DFT results

CuF6NaRb2 in Fm-3m, temperature: 300 / Boltzmann equation in r2SCAN+U (remark: without scattering by spins) / mean lattice thermal conductivity in r2SCAN+U at 300 K: 2.59 W/(m K) / lattice thermal conductivity in its worst direction at 300 K by the Boltzmann equation in r2SCAN+U: 2.59 W/(m K) / ratio of the best direction's lattice thermal conductivity to the worst's at 300 K by the Boltzmann equation in r2SCAN+U: 1.00
rhombohedral BiFeO3 in R3c, temperature: 300 / Boltzmann equation in r2SCAN+U (remark: without scattering by spins) / mean lattice thermal conductivity in r2SCAN+U at 300 K: 3.77 W/(m K) / lattice thermal conductivity in its worst direction at 300 K by the Boltzmann equation in r2SCAN+U: 3.67 W/(m K) / ratio of the best direction's lattice thermal conductivity to the worst's at 300 K by the Boltzmann equation in r2SCAN+U: 1.04; vs experiment: thermal conductivity 2.17 W/(m K) (295 K, optothermal Raman thermometry)
CaCuO7V2 in P21/c, temperature: 300 / Boltzmann equation in r2SCAN+U (remark: without scattering by spins) / mean lattice thermal conductivity in r2SCAN+U at 300 K: 1.99 W/(m K) / lattice thermal conductivity in its worst direction at 300 K by the Boltzmann equation in r2SCAN+U: 1.31 W/(m K) / ratio of the best direction's lattice thermal conductivity to the worst's at 300 K by the Boltzmann equation in r2SCAN+U: 1.87
FeNi2O6Sb in R3, temperature: 300 / Boltzmann equation in r2SCAN+U (remark: without scattering by spins) / mean lattice thermal conductivity in r2SCAN+U at 300 K: 12.67 W/(m K) / lattice thermal conductivity in its worst direction at 300 K by the Boltzmann equation in r2SCAN+U: 12.33 W/(m K) / ratio of the best direction's lattice thermal conductivity to the worst's at 300 K by the Boltzmann equation in r2SCAN+U: 1.08